HSE06 run on Cu2SnF8 [C2/m] finished: calculated energy band gap = 4.01 eV
HSE06 run on Cs2TiI5Br [I4mm] finished: calculated energy band gap = 1.75 eV
r²SCAN run on CaAu5 [F-43m] finished: calculated energy band gap = 0.00 eV; vs experiment: band gap = 0 eV (AuBe5 type, a metal, no gap)
HSE06 run on C16H9NO2S [P-1] finished: calculated energy band gap = 2.96 eV
r²SCAN run on Mn2GeS4 [Fd-3m] finished: calculated energy band gap = 0.00 eV
r2SCAN+U run on Nd2NiO4 [I4/mmm] (remark: 4f levels left out) finished: calculated energy band gap = 1.52 eV
GW (G₀W₀@r2SCAN) run on CaI2 [P-3m1] finished: calculated energy band gap = 6.10 eV; vs experiment: band gap = 6.0 eV
HSE06 run on SrLaCuS3 [Cmcm] finished: calculated energy band gap = 2.32 eV; vs experiment: SrLaCuS3 (alloy, Pnma): band gap = 1.86 eV (diffuse reflectance)
HSE06 run on Li8PoO6 [R-3] finished: calculated energy band gap = 4.31 eV
HSE06 run on Np2AsN2 [P-3m1] finished: calculated energy band gap = 0.00 eV
HSE06 run on sulvanite-type copper vanadium telluride finished: calculated energy band gap = 1.10 eV
HSE06 run on metanatrolite (Na2Al2Si3O10) [C2] finished: calculated energy band gap = 6.43 eV
HSE06 run on Hg2NiF8 [C2/m] finished: calculated energy band gap = 2.39 eV
HSE06 run on Co3AlSi5 [C2/c] finished: calculated energy band gap = 0.00 eV
r2SCAN+rVV10 run on C12H14N2NiO8 [P-1] finished: calculated energy band gap = 1.88 eV
HSE06 run on Tl2BeGeTe4 [I-42m] finished: calculated energy band gap = 0.79 eV